Crystal	Symmetry	System	Method	Remark	Result	measured
In6P2AsSb3	Pm	neutral Sb-on-In antisite (site 1 of 6), 24-atom cell, from the pure elements	HSE06	doubtful: it includes the strain energy of another functional's geometry	E_form 1.8 eV	-
orthorhombic RuPt4NiGe4	Amm2	neutral platinum-site vacancy (site 2 of 2), cell size N_atoms = 30	HSE06	-	mean density of states in a window of roughly ±0.4 eV centred on E_F 0.354 states/eV per atom	-
trigonal MnPdP	P31m	neutral phosphorus-site vacancy (9-fold site), 27 atoms per supercell, pure elements as reference	SCAN+rVV10	doubtful: it includes the strain energy of another functional's geometry	E_form 2.3 eV	-
Ag8As	I4/mmm	Pt substituting for Ag (next to 11 Ag and 1 As), 1 in 24	r2SCAN	-	lattice parameter along the a axis 8.653 angstrom; lattice parameter c 4.180 angstrom; average distance from the dopant site to its 12 nearest neighbors 2.883 angstrom; relative change in mean atomic volume -0.460 %	-
orthorhombic TiAl2	Cmmm	antimony replacing titanium, 1 of 12 replaced	MVS	-	mean density of states in a window of roughly ±0.4 eV centred on E_F 0.436 states/eV per atom	-
Ti3Sn	Cmcm	(010) surface, 10.4 Å film	rev-vdW-DF2	doubtful: it includes the strain energy of another functional's geometry	surface energy 1.7 J m-2	-
Pd2Si	P31m	-	v2-sregTM	-	mean density of states in a window of roughly ±0.4 eV centred on E_F 0.226 states/eV per atom	-
rock-salt gallium mononitride	Fm-3m	boron replacing gallium, 1 of 27 replaced	WC	-	computed max. energy gap near E_F 0.781 eV; computed energy gap between occupied and unoccupied states 0.781 eV	undoped GaN (wurtzite, P63mc): band gap = 3.51 eV (2 K)
cubic Ti6Ru7Al16	Fm-3m	neutral aluminum-site vacancy (13-fold site), 29 atoms per supercell, pure elements as reference	PET-OMat-S (machine-learned potential)	-	E_form 2.5 eV	-
HfNb11	Cmmm	(010) surface, 13.9 Å film	PBEsol	-	computed E_g 0.0 eV	-
monoclinic TaNbS5	C2	-	PET-OMAD-S (machine-learned potential)	-	ΔE_f -0.8 eV per atom	-
cubic Mg4AlNbO8	F-43m	neutral magnesium-site vacancy, cell size N_atoms = 56	r2SCAN	-	net spin magnetization integrated over the cell 2 μB; largest on-site spin moment 0.483 μB	-
tetragonal Cs2ThI4Br2	I4/mmm	-	PET-OMat-S (machine-learned potential)	-	ΔE_f -1.7 eV per atom	-
(001) orthorhombic Pt6Ni5P surface	Immm	t_film = 17.2 Å	HSE06	-	mean density of states in a window of roughly ±0.2 eV centred on E_F 0.297 states/eV per atom; spin polarization around the Fermi energy -22.67 %; largest on-site spin moment 1.450 μB	-
tetragonal SrCaO2	P4/mmm	nitrogen replacing oxygen (next to 2 Ca and 4 Sr), 1 of 16 replaced	LMBJ	-	net spin magnetization integrated over the cell 1 μB; largest on-site spin moment 0.684 μB	-
(100) rutile ruthenia surface	-	t_film = 4.5 Å	PBEsol	-	surface energy 1.7 J m-2	-
monoclinic CdHg2SSe2	Cm	chlorine replacing sulfur, 1 of 6 replaced	PBEsol	-	substitution energy -0.1 eV	-
tetragonal BaIrRhB2	I-4m2	-	SCAN	-	mean density of states in a window of roughly ±0.4 eV centred on E_F 0.244 states/eV per atom	-
triclinic In3GaAs3Sb	P1	neutral arsenic interstitial, cell size N_atoms = 32	r2SCAN	-	net spin magnetization integrated over the cell 1.007 μB; largest on-site spin moment 0.214 μB	-
LaSb2O4Br	P4/mmm	-	r2SCAN	-	atomic volume 17 Å^3/atom	-
(001) cubic IrAsTe surface	P213	t_film = 12.3 Å	HSE06	-	computed min. direct gap 0.898 eV	-
monoclinic ScIBr	P21/m	-	r2SCAN+D3(BJ)	-	atomic volume 30 Å^3/atom	-
Ba3YHf2O9	P-3m1	-	MACE-MPA-0 (machine-learned potential)	-	elastic stiffness coefficient c44 57.33 GPa; Poisson's ratio ν_H in the Hill approximation 0.296	-
(001) orthorhombic UMoC2 surface	Pnma	t_film = 16.5 Å	LDA+SOC	-	mean density of states in a window of roughly ±0.2 eV centred on E_F 1.235 states/eV per atom	-